How well do first-principles methods describe RbH2I3O9 (P1)?

Volume. In the lab it is 15.07 Å³/atom (293 K, diffraction). Calculations give 15.11 Å³/atom with r2SCAN meta-GGA, 14.5 Å³/atom with HSE06+D3 and 14.43 Å³/atom with r²SCAN+rVV10.